Calculated properties

According to PBE, the niobium iron germanide NbFe6Ge6 (space group P6/mmm) (FM) has a N(E) within ~0.4 eV of E_F of 0.862 states/eV per atom, a spin polarisation near the Fermi level of -23.49 % and a largest atomic spin magnetic moment of 2.002 Bohr magnetons. In experiments on NbFe6Ge6 (P6/mmm), the ordered moment is 2.05 μB (for Fe, 2 K, powder neutron diffraction).
According to r²SCAN, MAX-phase Nb2CGa has a minimum optical phonon frequency ω_min at the Γ point (imaginary modes negative) of 82.70 cm⁻¹.
At the SevenNet-0 (machine-learned potential) level, LiNiO2 (space group P4/mmm) shows an incompressibility of 144 GPa.
At the PBE+D4 level, GaAlNSb (space group R3m) (at 8 GPa) shows an average volume per atom of 16.4 A^3/atom.